First-principles data

PBEsol run on Ta2Ir5RuC4 (I4/mmm, #139) finished: calculated bandgap energy = 0.00 eV
HSE06+D3 run on C14H18Au2Cl4N2 (C2/m, #12) finished: V/N = 11.5 Å3/atom [experiment: volume = 11.88 Å³/atom (298 K, diffraction)]
r2SCAN run on Nb3Ir2PdZnIn2 (Amm2, #38) finished: V/N = 16.7 Å3/atom
optB88-vdW run on Ti2Se3 (R-3m, #166) finished: V/N = 21.0 Å3/atom
r2SCAN run on S (P3_221, #154), ε_biax = +4.5% in the (11-20) plane finished: calculated minimum direct band gap = 2.147 eV
PBEsol run on AcLaTl2Te3Se (C2/m, #12), ε_biax = -1% in the (001) plane finished: calculated minimum direct band gap = 1.167 eV
HSE06+D3 run on Hf2TiSe6 (R-3) finished: ρ = 6.640 g cm⁻³, avg. NN distance rNN = 2.585 angstrom, unit cell dimension a = 6.359 angstrom, lattice constant c = 18.83 angstrom, average of the 6 shortest interatomic distances from the Ti site = 2.567 angstrom
LDA run on Fe8Au (Immm, #71), treated as non-magnetic (remark: doubtful: it includes the strain energy of another functional's geometry) finished: ΔE relative to the FM-initialized calculation = -40.37 meV per Fe atom
PET-OMAD-S (machine-learned potential) run on Pb2Mg2SSe3 (P4mm, #99) finished: lowest zone-centre optic mode frequency (negative when imaginary) = 28.21 cm-1
r2SCAN run on RbCd4Bi3 (P4/mmm, #123) finished: mean density of states in a window of roughly ±0.2 eV centred on EF = 0.117 states/eV per atom
WC run on InAs (P-6m2, #187) (remark: doubtful) finished: average Fermi velocity = 9.346 10⁵ m/s
LDA run on Ga4Al2N5P (Cm, #8) (remark: doubtful: the gap is so narrow that the bands may be crossed or inverted) finished: calculated minimum direct band gap = 0.076 eV
PBEsol run on GeSnS2Te2 (P-3m1) finished: reflectivity at 589 nm = 43.92 %, RI at 589 nm = 2.607, absorption index k at 589 nm = 2.364, RI at 193 nm = 1.146, absorption index k at 193 nm = 2.246
LDA run on ZrZn2Sb (I-4m2, #119) finished: calculated bandgap energy = 0.00 eV
evGW0@PBEsol run on InSeCl7 (P1, #1) finished: calculated minimum direct band gap = 5.538 eV
TASK run on BeZnHg3Te5 (Pm), -3% biaxial strain in the (001) plane finished: calculated bandgap energy = 0.60 eV